DFT results

Q: What does WC give for V$_{4}$Co$_{5}$Sb$_{5}$ in I$\bar{4}$ (remark: doubtful: it includes the strain energy of another functional's geometry)?
A: The formation energy from the elements is -0.18 eV/atom.

Task: estimate the HSE06 hybrid DFT result for InGaS$_{3}$ in P6$_{1}$ (at 3 GPa).
Answer: relative volume change -7.833 %

Task: estimate the MACE-MPA-0 (machine-learned potential) result for Nb$_{2}$WRe$_{5}$ in Imm2 (remark: without LO-TO splitting).
Answer: highest optical phonon frequency at Γ 231 1/cm

Task: estimate the rVV10 result for C$_{10}$H$_{6}$O$_{6}$ in C2/c (at 6 GPa) (remark: doubtful).
Answer: harmonic mean of the directional hole effective masses 1.541 m0

Q: What does DFT-LDA give for La$_{2}$MnZnAs$_{2}$S$_{2}$ in P$\bar{4}$m2?
A: The magnetic moment is 0.00 Bohr magnetons per atom.

Task: estimate the r2SCAN+rVV10 result for NbPt$_{6}$Sn in P4/mmm (remark: doubtful: it includes the strain energy of another functional's geometry).
Answer: formation energy from the elements -0.53 eV/atom

Task: estimate the r2SCAN+D3(BJ) result for HfGeSeTe$_{3}$ in Cmc2$_{1}$.
Answer: harmonic mean of the directional hole effective masses 0.478 m0

Q: What does r2SCAN meta-GGA give for Sr$_{2}$AlNbO$_{6}$ in P4/mmm (+1% uniaxial strain along [001])?
A: The E$_{strained}$ − E$_{unstrained}$ is 0.754 meV atom⁻¹ and the σ$_{uniaxial}$ (tensile > 0) is 2.341 GPa.

Q: What does DFT (PBEsol) give for T′-La$_{2}$CuO$_{4}$ (+1.2% shear strain between [100] and [001])?
A: The density of states N(E) averaged over approximately E$_{F}$ ± 0.2 eV is 0.119 states/eV per atom and the E$_{strained}$ − E$_{unstrained}$ is 0.304 meV atom⁻¹.

Q: What does r2SCAN meta-GGA give for Pb$_{3}$Sn$_{2}$MgS$_{6}$ in C2/m?
A: The electron band mass is 0.16 m0.

Task: estimate the GFN1-xTB (tight binding) result for Ge$_{3}$Si$_{2}$C in P3m1 (-3% uniaxial strain along [0001]).
Answer: atomic volume 19.5 Å^3/atom

Task: estimate the DFT-LDA result for CdAlSbSe in R3m.
Answer: calculated E$_{g}$^dir 0.267 eV

Task: estimate the DFT (PBEsol) result for Y$_{6}$Cu$_{2}$ZnAg$_{3}$ in I4mm.
Answer: atomic volume 21.8 Å^3/atom

Task: estimate the PET-OMAD-S (machine-learned potential) result for MgCdRh$_{8}$Zn$_{4}$Si$_{2}$ in I4/mmm (+4.5% shear strain between [001] and [100]).
Answer: E$_{strained}$ − E$_{unstrained}$ 8.842 meV atom⁻¹ and σ$_{shear}$ 4.675 GPa

Q: What does DFT-LDA give for W$_{4}$NiRhAl$_{6}$ in P$\bar{3}$m1 (remark: doubtful: it includes the strain energy of another functional's geometry)?
A: The formation energy from the elements is -0.31 eV/atom.

Q: What does DFT (PBEsol) give for AlB2-type CrB$_{2}$ in P6/mmm (+0.5% uniaxial strain along [0001])?
A: The calculated band-gap energy is 0.00 eV.
When unstrained CrB2 (P6/mmm) is measured, the band gap is 0 eV (a metal, no gap).

Q: What does PET-MAD-S 1.6+D3(BJ) (machine-learned potential) give for Hg3Be5S7Se in P3m1 (+0.8% biaxial strain in the (10-10) plane)?
A: The atomic volume is 18.4 Å^3/atom.

Task: estimate the WC result for MgScPdNi in F$\bar{4}$3m.
Answer: density of states N(E) averaged over approximately E$_{F}$ ± 0.2 eV 0.637 states/eV per atom, Fermi velocity averaged over the Fermi surface 5.447 10⁵ m/s and elastic stiffness constant C$_{12}$ 95.80 GPa

Q: What does MACE-MPA-0 (machine-learned potential) give for AlB$_{4}$P$_{4}$Sb in Imm2?
A: The bulk modulus K is 118 GPa.

Task: estimate the DFT (PBEsol) result for PtGe in P6$_{3}$/mmc (on the lattice of NiGe).
Answer: calculated band-gap energy 0.00 eV
In experiments on unstrained PtGe (B31, Pnma), the band gap is 0 eV (a metal, no gap).

Q: What does DFT (PBEsol) give for Mn$_{3}$Fe$_{2}$Pd in P3m1 (remark: not the ground state; doubtful)?
A: The elastic stiffness constant C$_{13}$ is 93.74 GPa, the elastic stiffness constant C$_{33}$ is 433.6 GPa, the elastic stiffness constant C$_{44}$ is 104.7 GPa, the maximum atom-resolved spin moment is 1.415 Bohr magnetons, the Poisson's ratio (Hill) is 0.251 and the polycrystalline P-wave velocity is 6.414 km s⁻¹.

Task: estimate the r2SCAN meta-GGA result for Sc4AuAg2Al in R-3m.
Answer: bulk modulus K 94 GPa

Task: estimate the MS0 result for Au$_{6}$InSb in Pmm2 (remark: doubtful: it includes the strain energy of another functional's geometry).
Answer: formation energy from the elements -0.06 eV/atom

Q: What does DFT (PBEsol) give for Cr$_{2}$Te$_{3}$ in R$\bar{3}$?
A: The atomic volume is 23.7 Å^3/atom.
In experiments on Cr2Te3 (P-31c), the volume is 24.27 Å³/atom (diffraction).

Task: estimate the DFT (PBEsol) result for CrAsSiO in Pmma.
Answer: density of states N(E) averaged over approximately E$_{F}$ ± 0.2 eV 0.431 states/eV per atom, DOS spin polarization near E$_{F}$ 23.25 % and maximum atom-resolved spin moment 2.337 Bohr magnetons

Task: estimate the r2SCAN meta-GGA result for In2Al4As5Sb in P3m1 (-0.5% biaxial strain in the (0001) plane).
Answer: harmonic mean of the directional hole effective masses 0.267 m0, E$_{strained}$ − E$_{unstrained}$ 0.603 meV atom⁻¹ and ⟨σ$_{∥}$⟩ (tension positive) -0.741 GPa

Q: What does PET-OMAD-S+D3(BJ) (machine-learned potential) give for ordered InI$_{0.5}$Br$_{0.5}$ in C2/m?
A: The formation energy from the elements is -0.59 eV/atom.

Q: What does DFT-LDA give for RbPbRhF$_{6}$ in F$\bar{4}$3m (at 2 GPa)?
A: The atomic volume is 13.3 Å^3/atom.

Task: estimate the DFT (PBEsol) result for GdCoSn$_{2}$ in Cmmm (on the lattice of GdCoGa2).
Answer: density of states N(E) averaged over approximately E$_{F}$ ± 0.2 eV 0.487 states/eV per atom, DOS spin polarization near E$_{F}$ -3.38 % and maximum atom-resolved spin moment 6.781 Bohr magnetons

Q: What does WC give for V2InO6 in C2/m (remark: doubtful: it includes the strain energy of another functional's geometry)?
A: The formation energy from the elements is -2.18 eV/atom.

Q: What does optB88-vdW give for Pt$_{7}$Pd$_{2}$ in P$\bar{3}$1m?
A: The calculated band-gap energy is 0.00 eV.

Task: estimate the EAM (force field) result for Ti in P6/mmm.
Answer: elastic stiffness constant C$_{44}$ 15.06 GPa, Poisson's ratio (Hill) 0.363, polycrystalline P-wave velocity 5.843 km s⁻¹, polycrystalline transverse sound velocity 2.712 km s⁻¹ and Debye temperature from elastic constants 346.3 K
In the lab, it shows a C44 of 70.5 GPa (300 K, measured polycrystal stiffness). In the lab, Ti (P63/mmc) shows a Poisson's ratio of 0.32 (298 K), a longitudinal speed of sound of 5.99 km/s (298 K) and a transverse speed of sound of 3.1 km/s. In the lab, Ti (phase not stated) shows a Debye temperature of 420 K (calorimetric, from low-temperature heat capacity).